crystal  symmetry  theory  remark  result  experiment
RhScSi  Pnma  r²SCAN  -  upper limit of the phonon spectrum 402 cm-1; first moment of the normalized phonon density of states 226 cm-1; TD derived from the average phonon frequency 434 K; largest phonon band gap 44 cm-1; ZPE 42.1 meV/atom; constant-volume specific heat capacity at 298 K 0.381 kJ/(kg K)  -
Bi2CoHf6  P-62m  r²SCAN  -  upper limit of the phonon spectrum 212 cm-1; first moment of the normalized phonon density of states 116 cm-1; TD derived from the average phonon frequency 222 K; largest phonon band gap 0 cm-1; ZPE 21.5 meV/atom; constant-volume specific heat capacity at 298 K 0.141 kJ/(kg K)  -
SnWO4  P21/c  r²SCAN  -  upper limit of the phonon spectrum 895 cm-1; highest long-wavelength LO phonon frequency ωLO 895 cm-1; first moment of the normalized phonon density of states 343 cm-1; TD derived from the average phonon frequency 658 K; largest phonon band gap 57 cm-1; ZPE 63.7 meV/atom  -
FeOF (iron oxyfluoride)  Pmn21  r2SCAN+U  -  upper limit of the phonon spectrum 767 cm-1; highest long-wavelength LO phonon frequency ωLO 760 cm-1; first moment of the normalized phonon density of states 332 cm-1; TD derived from the average phonon frequency 637 K; largest phonon band gap 0 cm-1; ZPE 61.8 meV/atom  -
Cr3ScMg2S8  R-3m  r²SCAN  -  upper limit of the phonon spectrum 410 cm-1; highest long-wavelength LO phonon frequency ωLO 406 cm-1; first moment of the normalized phonon density of states 249 cm-1; TD derived from the average phonon frequency 478 K; largest phonon band gap 0 cm-1; ZPE 46.4 meV/atom  -
MgBi2Te4  R-3m  r2SCAN+rVV10  -  upper limit of the phonon spectrum 237 cm-1; highest long-wavelength LO phonon frequency ωLO 237 cm-1; first moment of the normalized phonon density of states 97 cm-1; TD derived from the average phonon frequency 186 K; largest phonon band gap 8 cm-1; ZPE 18.0 meV/atom  -
Cs2SnI6O18  R-3  r²SCAN  -  upper limit of the phonon spectrum 839 cm-1; highest long-wavelength LO phonon frequency ωLO 838 cm-1; first moment of the normalized phonon density of states 323 cm-1; TD derived from the average phonon frequency 619 K; largest phonon band gap 209 cm-1; ZPE 60.0 meV/atom  -
Nb3Sb2Te5  I-43m  r²SCAN  -  upper limit of the phonon spectrum 246 cm-1; first moment of the normalized phonon density of states 153 cm-1; TD derived from the average phonon frequency 293 K; largest phonon band gap 23 cm-1; ZPE 28.4 meV/atom; constant-volume specific heat capacity at 298 K 0.205 kJ/(kg K)  -
ScMnO3  P21/c  r2SCAN+U  -  upper limit of the phonon spectrum 708 cm-1; highest long-wavelength LO phonon frequency ωLO 708 cm-1; first moment of the normalized phonon density of states 365 cm-1; TD derived from the average phonon frequency 700 K; largest phonon band gap 0 cm-1; ZPE 67.8 meV/atom  -
Al2Mg2BaN4  Cm  r²SCAN  -  upper limit of the phonon spectrum 775 cm-1; highest long-wavelength LO phonon frequency ωLO 775 cm-1; first moment of the normalized phonon density of states 402 cm-1; TD derived from the average phonon frequency 771 K; largest phonon band gap 0 cm-1; ZPE 74.7 meV/atom  -
BeCa2Ge2O7  P-421m  r²SCAN  -  upper limit of the phonon spectrum 887 cm-1; highest long-wavelength LO phonon frequency ωLO 887 cm-1; first moment of the normalized phonon density of states 411 cm-1; TD derived from the average phonon frequency 788 K; largest phonon band gap 79 cm-1; ZPE 76.4 meV/atom  -
OsFeO4  I41md  r2SCAN+U  may be too low, without LO-TO splitting  upper limit of the phonon spectrum 765 cm-1  -
PdSeO3  Pnma  r²SCAN  -  upper limit of the phonon spectrum 854 cm-1; highest long-wavelength LO phonon frequency ωLO 854 cm-1; first moment of the normalized phonon density of states 356 cm-1; TD derived from the average phonon frequency 683 K; largest phonon band gap 116 cm-1; ZPE 66.2 meV/atom  -
HfMnSr2O6  I4/m  r2SCAN+U  -  upper limit of the phonon spectrum 829 cm-1; first moment of the normalized phonon density of states 326 cm-1; TD derived from the average phonon frequency 625 K; largest phonon band gap 105 cm-1; ZPE 60.6 meV/atom; constant-volume specific heat capacity at 298 K 0.392 kJ/(kg K)  -
Eu2BrClF2  P4mm  r²SCAN  -  upper limit of the phonon spectrum 359 cm-1; highest long-wavelength LO phonon frequency ωLO 359 cm-1; first moment of the normalized phonon density of states 158 cm-1; TD derived from the average phonon frequency 304 K; largest phonon band gap 18 cm-1; ZPE 29.4 meV/atom  -
AgYSr2Se4  P2/m  r2SCAN+rVV10  -  upper limit of the phonon spectrum 223 cm-1; highest long-wavelength LO phonon frequency ωLO 223 cm-1; first moment of the normalized phonon density of states 114 cm-1; TD derived from the average phonon frequency 219 K; largest phonon band gap 0 cm-1; ZPE 21.3 meV/atom  -
CdMg2O3  P-3m1  r²SCAN  -  upper limit of the phonon spectrum 647 cm-1; highest long-wavelength LO phonon frequency ωLO 647 cm-1; first moment of the normalized phonon density of states 331 cm-1; TD derived from the average phonon frequency 635 K; largest phonon band gap 0 cm-1; ZPE 61.6 meV/atom  -
CaF2 (calcium fluoride)  P42/mnm  r²SCAN  -  upper limit of the phonon spectrum 504 cm-1; highest long-wavelength LO phonon frequency ωLO 504 cm-1; first moment of the normalized phonon density of states 244 cm-1; TD derived from the average phonon frequency 469 K; largest phonon band gap 0 cm-1; ZPE 45.5 meV/atom  CaF2 (Fm-3m): Debye temperature 508 K (calorimetric, low-temperature heat capacity); CaF2 (fluorite, Fm-3m): zone-centre LO phonon 473 cm⁻¹
AlCaSiH  P3m1  r²SCAN  -  upper limit of the phonon spectrum 1390 cm-1; highest long-wavelength LO phonon frequency ωLO 1376 cm-1; first moment of the normalized phonon density of states 417 cm-1; TD derived from the average phonon frequency 800 K; largest phonon band gap 443 cm-1; ZPE 77.6 meV/atom  -
FeCaF4  C2/c  r2SCAN+U  -  upper limit of the phonon spectrum 523 cm-1; highest long-wavelength LO phonon frequency ωLO 523 cm-1; first moment of the normalized phonon density of states 254 cm-1; TD derived from the average phonon frequency 487 K; largest phonon band gap 0 cm-1; ZPE 47.2 meV/atom  -
PdBi  P63/mmc  r²SCAN  -  upper limit of the phonon spectrum 179 cm-1; first moment of the normalized phonon density of states 93 cm-1; TD derived from the average phonon frequency 179 K; largest phonon band gap 0 cm-1; ZPE 17.3 meV/atom; constant-volume specific heat capacity at 298 K 0.155 kJ/(kg K)  PdBi (monoclinic, P21): Debye temperature 176 K (single crystal, calorimetric, specific heat)
SnMnSe4  P2/m  r2SCAN+rVV10  may be too low, without LO-TO splitting  upper limit of the phonon spectrum 278 cm-1  -
W3Ta  Cmcm  r²SCAN  -  upper limit of the phonon spectrum 220 cm-1; first moment of the normalized phonon density of states 163 cm-1; TD derived from the average phonon frequency 312 K; largest phonon band gap 0 cm-1; ZPE 30.3 meV/atom; constant-volume specific heat capacity at 298 K 0.129 kJ/(kg K)  -
Cu3Au-type Pt3Ti  -  r²SCAN  -  upper limit of the phonon spectrum 261 cm-1; first moment of the normalized phonon density of states 139 cm-1; TD derived from the average phonon frequency 266 K; largest phonon band gap 0 cm-1; ZPE 25.8 meV/atom; constant-volume specific heat capacity at 298 K 0.151 kJ/(kg K)  -
AmAsO4 (americium arsenate)  I41/a  r²SCAN  -  upper limit of the phonon spectrum 859 cm-1; highest long-wavelength LO phonon frequency ωLO 858 cm-1; first moment of the normalized phonon density of states 375 cm-1; TD derived from the average phonon frequency 719 K; largest phonon band gap 221 cm-1; ZPE 69.7 meV/atom  -
Zn2GeF8  C2/m  r²SCAN  -  upper limit of the phonon spectrum 676 cm-1; highest long-wavelength LO phonon frequency ωLO 676 cm-1; first moment of the normalized phonon density of states 298 cm-1; TD derived from the average phonon frequency 572 K; largest phonon band gap 29 cm-1; ZPE 55.5 meV/atom  -
MgBeS2  I-42d  r²SCAN  -  upper limit of the phonon spectrum 590 cm-1; highest long-wavelength LO phonon frequency ωLO 590 cm-1; first moment of the normalized phonon density of states 316 cm-1; TD derived from the average phonon frequency 606 K; largest phonon band gap 67 cm-1; ZPE 58.8 meV/atom  -
VTe2 (vanadium ditelluride)  C2/m  r2SCAN+rVV10  -  upper limit of the phonon spectrum 268 cm-1; first moment of the normalized phonon density of states 131 cm-1; TD derived from the average phonon frequency 251 K; largest phonon band gap 22 cm-1; ZPE 24.4 meV/atom; constant-volume specific heat capacity at 298 K 0.235 kJ/(kg K)  -
PtSiS  Pca21  r²SCAN  -  upper limit of the phonon spectrum 485 cm-1; highest long-wavelength LO phonon frequency ωLO 485 cm-1; first moment of the normalized phonon density of states 275 cm-1; TD derived from the average phonon frequency 528 K; largest phonon band gap 66 cm-1; ZPE 51.2 meV/atom  -
CsTaP2O8  C2/m  r²SCAN  -  upper limit of the phonon spectrum 1291 cm-1  -
MgPTe3  C2/m  r2SCAN+rVV10  -  upper limit of the phonon spectrum 417 cm-1; first moment of the normalized phonon density of states 162 cm-1; TD derived from the average phonon frequency 310 K; largest phonon band gap 68 cm-1; ZPE 30.0 meV/atom; constant-volume specific heat capacity at 298 K 0.265 kJ/(kg K)  -
La2P4O13 (lanthanum tetraphosphate)  C2/c  r²SCAN  -  upper limit of the phonon spectrum 1284 cm-1; highest long-wavelength LO phonon frequency ωLO 1284 cm-1; first moment of the normalized phonon density of states 498 cm-1; TD derived from the average phonon frequency 956 K; largest phonon band gap 148 cm-1; ZPE 92.7 meV/atom  -